First-principles data

With PET-OMat-S+D3(BJ) (machine-learned potential), we obtain for rock-salt CsBr an average volume per atom of 48.1 Å^3/atom.
With LAK, we obtain for LuScO3 (#156) an average volume per atom of 12.3 Å^3/atom.
With PET-OMAD-S+D3(BJ) (machine-learned potential), we obtain for InGaSeTe (#160) (+3% biaxial strain parallel to (0001), zero out-of-plane strain) a lowest optical phonon frequency at Γ (imaginary shown as negative) of 40.46 1/cm.
With CHGNet 0.3.0 (machine-learned potential), we obtain for ordered Ge0.375Si0.625 (#35) an average volume per atom of 21.7 Å^3/atom.
Experimentally, CdF2 (Fm-3m) has a volume of 13.03 Å³/atom (diffraction). With DFT (PBE), we obtain for CdF2 (P42/mnm) an average volume per atom of 16.0 Å^3/atom.
When SiC (R3m) is measured, the volume is 10.33 Å³/atom (diffraction). Calculations on 4H-SiC (P63mc) (started as P63mc (form 2)) with MACE-MPA-0 (machine-learned potential) yield an average volume per atom of 10.6 Å^3/atom.
Calculations on a 2D sheet of CuGaBr4 with DFT (PBE) yield an electron affinity of 4.75 eV.
With DFT (PBE), we obtain for Ta2W2C3N (#42) (ε_biax = -4.5% in the (001) plane) an electronic DOS in a window of about ±0.2 eV centered on the Fermi energy of 0.337 states/eV per atom, an E(ε) − E(0) of 117.9 meV atom⁻¹ and an average of the two in-plane principal stresses (tension taken as positive) of -41.05 GPa.
Calculations on GeTeO4 (#65) with DFT (PBE) yield a directionally averaged hole effective mass (harmonic mean) of 0.541 m_e.
In the lab, SiO2 (amorphous) shows an electron mass of 0.5 m_e (film, tunnelling effective mass, thermally grown thin oxide, Fowler-Nordheim tunnelling). With DFT (PBE), we obtain for α-cristobalite SiO2 (-1.2% [100] uniaxial strain) an electron effective mass of 0.67 m_e.
With r²SCAN+D4, we obtain for AlBP2 (#164) (P = 1.5 GPa) an electronic DOS in a window of about ±0.2 eV centered on the Fermi energy of 0.280 states/eV per atom.
With DFT (PBEsol), we obtain for SnWO5 (#6) a minimum first-shell distance around O of 1.789 Å and a d_max from O to its first coordination shell of 2.168 Å.
With PET-OMat-S (machine-learned potential), we obtain for Ta5NbC2N4 (#8) (+1.5% [001] uniaxial strain) an average volume per atom of 11.8 Å^3/atom.
With DFT (PBEsol), we obtain for HfZrTi2O8 (#21) a unit cell dimension a of 5.490 Å, a b-axis lattice constant of 10.10 Å, a c of 5.490 Å, a mass density of 5.385 g/cc and an average nearest-neighbor distance of 1.977 Å.
With DFT (r2SCAN), we obtain for delta-TiH2 (#225) (remark: doubtful: the cell is unstable against strain in DFT) an elastic constant C11 of 94.87 GPa, an elastic constant C12 of 175.5 GPa and an elastic constant C44 of -49.89 GPa.
Measurements on unstrained GaN (P63mc) find a band gap of 3.39 eV (bulk). Calculations on GaN (ε_biax = -0.75% in the (0001) plane) with PBE0@PBE yield a calculated band gap of 3.63 eV.